DFT results

| formula | space group | system | functional | remark | calculated smallest direct gap [eV] | expt. |
|---|---|---|---|---|---|---|
| orthorhombic BaI2 | Pnma | +2.25% uniaxial strain along [100] | PBE0 | - | 5.114 | - |
| PbCaSb4O12 | P-31m, trigonal | +2% axial strain in the [1-100] direction | PBEsol | - | 2.730 | - |
| ordered In0.5Al1.5O3 | R-3, rhombohedral | - | HSE03 | - | 5.352 | - |
| ordered Ge0.125Si0.875C | P3m1, trigonal | +0.75% axial strain in the [0001] direction | GFN1-xTB (tight binding) | - | 3.199 | - |
| 14H-silicon carbide | - | at p = 2.5 GPa | PBE0@PBE | - | 4.621 | SiC (cubic, F-43m) at ambient pressure: smallest direct gap = 6.0 eV (300 K) |
| SiZr2GeO8 | Pmm2 | at 1 GPa | HSE06@PBE | - | 3.136 | - |
| LaLuF6 | P2/m, monoclinic | +1.6% axial strain in the [010] direction | SCAN | - | 7.449 | - |
| Cd5HgTe6 | P3m1, trigonal | - | PBE | - | 0.382 | - |
| Sn2GeSiO8 | I-4, tetragonal | +1.6% (110) biaxial strain | HSE06@PBE | - | 3.235 | - |
| Mo4SSe5Te2 | P3m1, trigonal | P3m1-type order, 15% pairs of dissimilar atoms | PBEsol | - | 0.623 | - |
| HfSSe | P2/m, monoclinic | +2.25% (100) biaxial strain | GW (G₀W₀@LDA) | - | 1.351 | - |
| ordered Ga0.75Al0.25N | P3m1, trigonal | - | PBEsol | - | 2.283 | Ga0.75Al0.25N (alloy, P63mc): band gap = 3.95 eV (film, 106 nm, 300 K, spectroscopic ellipsometry) |
| In2GaAlS6 | P-6m2, hexagonal | at p = 4 GPa | PBE0@PBE | - | 2.333 | - |
| titanium monocarbide | P3m1, trigonal | - | PBE | doubtful: the gap is so narrow that the bands may be crossed or inverted | 0.430 | - |
| ordered Hf0.5Ti0.5O2 | P-4m2, tetragonal | - | GW (G₀W₀@PBE) | - | 3.928 | - |
| GaHf2NbO8 | I-4, tetragonal | - | PBEsol | - | 3.303 | - |